Simulation summary

Crystal; Space group; Case; Theory; Remark; Heat of formation [eV atom⁻¹]; experimental value
SiO2 (silica); Ima2, orthorhombic; -; DFT (PBE); doubtful: it includes the strain energy of another functional's geometry; -2.76; SiO2 (cristobalite): formation enthalpy = -909.5 kJ/mol, or -3.142 eV/atom (298 K, marked uncertain)
Ti4C3N; Pm-3m; -; r2SCAN meta-GGA; -; -1.30; -
Ni6BC2; P-62m; -; RPBE; doubtful: it includes the strain energy of another functional's geometry; 0.20; -
InGaAsSb; Pm, monoclinic; -; r2SCAN meta-GGA; -; -0.28; -
W2S3Se; P3m1; -; DFT-LDA; doubtful: it includes the strain energy of another functional's geometry; -0.90; -
γ-ZrH; P42/mmc; -; rev-vdW-DF2; -; -0.45; -
Sr3HfTi2O9; P4/mmm; -; DFT (PBE); -; -3.22; -
Cs3ZnBr5; I4/mcm, tetragonal; -; SevenNet-0 (machine-learned potential); -; -1.66; -
Ge2SbAlTe5; P3m1; -; DFT-LDA; -; -0.17; -
Ba2NbSnO6; I4/m, tetragonal; -; WC; -; -2.76; -
cubic aluminum phosphide; -; -; r2SCAN meta-GGA; -; -0.75; formation enthalpy = -39.8 kcal/mol, or -0.863 eV/atom (298 K)
Na2HgI4; I-4, tetragonal; -; DFT (PBE); -; -0.97; -
Pb6SSe3Te2; P3m1; -; RPBE; -; -0.48; -
GaSbSe3; Immm; -; DFT (PBE); -; -0.17; -
In3Al2P2As3; R3m, rhombohedral; -; DFT-LDA; -; -0.32; -
ZrPtAs2Cl2; P2/m, monoclinic; -; DFT (PBE); doubtful: it includes the strain energy of another functional's geometry; -0.45; -
GeHf3O8; R3m, rhombohedral; -; AM05; -; -2.84; -
TlGaPAs; I-4m2; -; DFT (PBE); -; -0.07; -
YSc2InN4; Pmmm, orthorhombic; -; MACE-MPA-0 (machine-learned potential); -; -1.29; -
MnNiH4; Cmmm, orthorhombic; -; DFT (PBE); -; 0.08; -
beta-silicon nitride; -; -; SevenNet-l3i5+D3(BJ) (machine-learned potential); -; -1.25; formation enthalpy = -828 kJ/mol (powder, 298.15 K, fluorine combustion calorimetry)
YGaAl2N4; Pm, monoclinic; -; MACE-MPA-0 (machine-learned potential); -; -1.10; -
Ge2V2Te5; P-3m1, trigonal; P-3m1 configuration, 0% heteroatomic pairs; rVV10; -; -0.05; -
In2PN; P-4m2; -; r2SCAN+D3(BJ)-ATM; -; -0.08; -
Hg2Cd4Se5Te; P3m1, trigonal; -; DFT (PBEsol); -; -0.41; -
RbZnCoF6; Imma, orthorhombic; -; PBE+U; -; -2.58; -
BaMg2Bi2; P-3m1, trigonal; -; r2SCAN+D3(BJ); -; -0.77; -
Cu5NiSn2; Pmm2, orthorhombic; -; r2SCAN meta-GGA; doubtful: it includes the strain energy of another functional's geometry; 0.02; -
Ga5P2As2Sb; I-4m2, tetragonal; -; DFT (PBE); -; -0.30; -
Al3B3N5P; P3m1; -; DFT-LDA; doubtful: it includes the strain energy of another functional's geometry; -0.51; -
TiWN; P4/nmm; -; PET-OMAD-S (machine-learned potential); -; -0.43; -
InF3; Pm-3m; -; PET-MAD-S 1.6 (machine-learned potential); -; -2.80; InF3 (R-3c): formation enthalpy = -1189 kJ/mol